Simulation summary

Compound  Space group  System  Theory  Remark  Result  experimental value
beta-silicon nitride  P6_3/m  pressurized to 9 GPa  PBEsol  -  mean atomic volume 10 Å³ per atom  Si3N4 (P63/m) at ambient pressure: volume = 10.39 Å³/atom (150 K, diffraction)
tetragonal Ag3GeS4  I-42m  -  HSE06  without LO-TO splitting  ω_max(Γ) 369 cm-1  -
orthorhombic strontium peroxide  Immm  +2% strain applied along the [100] axis  LDA  -  mean atomic volume 14 Å³ per atom  unstrained SrO2 (I4/mmm): volume = 13.76 Å³/atom (diffraction)
full-Heusler AlFe2Ta  -  +2.4% (110) biaxial strain  mBEEF  -  calculated E_g 0.7 eV  -
orthorhombic B2HfRe  Amm2  -  r²SCAN  -  mean atomic volume 11 Å³ per atom  -
tetragonal AlAs4In4P  I-4m2  -  r²SCAN  -  hole conductivity effective mass (directional harmonic mean) 0.115 m_0  -
tetragonal CdMg2Se5Zn2  I-4m2  -  r²SCAN  without LO-TO splitting  ω_max(Γ) 335 cm-1  -
SnPb3Se2Te2  Fmm2  -  rSCAN  doubtful: it includes the strain energy of another functional's geometry  E_form -0.5 eV atom⁻¹  -
rhombohedral CdILiSe  R3m  -  HSE06  -  CBM effective mass 0.18 m_0  -
orthorhombic BiLi2Rb  Pmmn  -  HSE06  -  E_form -0.6 eV atom⁻¹  -
monoclinic Al3AsInSb3  Cm  +2% (001) biaxial strain  SevenNet-0 (machine-learned potential)  without LO-TO splitting  ω_max(Γ) 286 cm-1  -
tetragonal Cl5Rb2STa  I4mm  -  PBEsol  without LO-TO splitting  ω_max(Γ) 463 cm-1  -
orthorhombic Mg2STe3Zn2  Pmm2  -  r²SCAN  -  E_form -0.9 eV atom⁻¹  -
foordite tin niobate  -  -  r²SCAN  without LO-TO splitting  ω_max(Γ) 894 cm-1  -
C15 LaMg2  Fd-3m  -  optPBE-vdW  -  near-Fermi-level density of states (DOS, window half-width ≈ 0.2 eV) 0.965 states/eV per atom  -
rhombohedral rhenium triboride  R-3m  -  r²SCAN+SOC  -  mean atomic volume 9 Å³ per atom  -